DFT results

rev-vdW-DF2 run on ordered LiCl0.5I0.5 (Amm2), in the In2ClI lattice finished: calculated direct band gap = 3.216 eV
HSE06+D4 run on AuLiCl2 (R-3m), in the LiAgCl2 lattice finished: calculated direct band gap = 2.952 eV
PBE0@PBE run on cubic CsCdCl3 (Pm-3m), +1% biaxial strain in the (001) plane finished: calculated direct band gap = 4.438 eV [experimental value: unstrained CsCdCl3 (P63/mmc): optical gap = 4.75 eV (optical absorption)]
HSEsol run on SnTiPb2O6 (Pmm2), 6 GPa finished: calculated direct band gap = 3.623 eV
GGA-PBEsol run on cubic perovskite HfCaO3, 8 GPa finished: calculated direct band gap = 3.839 eV
PBE0 run on TiSiO4 (C2) finished: calculated direct band gap = 6.180 eV
HSE run on orthorhombic GeSe finished: calculated direct band gap = 1.440 eV [experimental value: smallest direct gap = 1.21 eV (orthorhombic layered, 300 K, photoreflectance)]
GGA-PBEsol run on beta-quartz SiO2, +2.4% equibiaxial strain in (10-10), other strain components zero finished: calculated direct band gap = 5.365 eV [experimental value: unstrained SiO2 (P42/mnm): optical gap = 8.75 eV (single crystal, 290 K, optical absorption threshold)]
PBE0 run on AlB3N4 (Imm2), 6 GPa finished: calculated direct band gap = 5.516 eV
GGA-PBEsol run on La3ScO6 (Cm), on the lattice of La3YO6 finished: calculated direct band gap = 3.595 eV
PBE+D3(BJ) run on ordered W0.5Mo0.5SeTe (P3m1), 3 GPa finished: calculated direct band gap = 1.262 eV
HSE run on NiRuSi2 (P2_1), under uniaxial strain of +2% in the [010] direction, other dimensions fixed (remark: doubtful: the gap is so narrow that the bands may be crossed or inverted) finished: calculated direct band gap = 0.449 eV